HfMoNbN3 in Imm2 by PET-OMat-S (machine-learned potential) -> lowest optical phonon at the zone centre (negative if imaginary) -137.9 cm⁻¹
Ru2PdIrSi2 in #187 by MACE-MPA-0 (machine-learned potential) -> lowest optical phonon at the zone centre (negative if imaginary) -128.4 cm⁻¹
Hg3S2Se in P3m1, at 4 GPa by Stillinger-Weber (force field) -> lowest optical phonon at the zone centre (negative if imaginary) 41.91 cm⁻¹
wurtzite BeO, -1.5% uniaxial deformation along [0001] by GGA-PBEsol -> lowest optical phonon at the zone centre (negative if imaginary) 327.8 cm⁻¹, mean electronic relative permittivity 3.120 [experiment: unstrained BeO (wurtzite, P63mc): electronic permittivity = 2.95]
GeSiO4 in #216, external pressure of 5 GPa by rigid-ion Morse (force field) -> lowest optical phonon at the zone centre (negative if imaginary) -104.3 cm⁻¹
ZnHgI4 in P-4m2, -0.8% uniaxial strain along [100] by PBE+D3(BJ) -> lowest optical phonon at the zone centre (negative if imaginary) 14.04 cm⁻¹, mean electronic relative permittivity 5.373
Ba4Mg2P3Cl3 in #12 by SevenNet-l3i5 (machine-learned potential) -> lowest optical phonon at the zone centre (negative if imaginary) -37.29 cm⁻¹
RuWO5 in I4mm by SevenNet-0 (machine-learned potential) -> lowest optical phonon at the zone centre (negative if imaginary) -94.40 cm⁻¹
PbTiO3 in Amm2 by GGA-PBEsol -> lowest optical phonon at the zone centre (negative if imaginary) 53.98 cm⁻¹, mean electronic relative permittivity 7.545, long-wavelength refractive index (mean over directions) 2.747 [experiment: PbTiO3 (P4mm): electronic permittivity = 7 (300 K), refractive index = 2.668 (ceramic, at 633 nm, 300 K, ellipsometry)]
Ta2Nb3As5 in #166 by PET-OMAD-S (machine-learned potential) -> lowest optical phonon at the zone centre (negative if imaginary) -42.43 cm⁻¹
Ni2NCl in #115 by PET-OMat-S (machine-learned potential) -> lowest optical phonon at the zone centre (negative if imaginary) 120.1 cm⁻¹
FeCo2Ni in #25 by MEAM (force field) -> lowest optical phonon at the zone centre (negative if imaginary) 123.3 cm⁻¹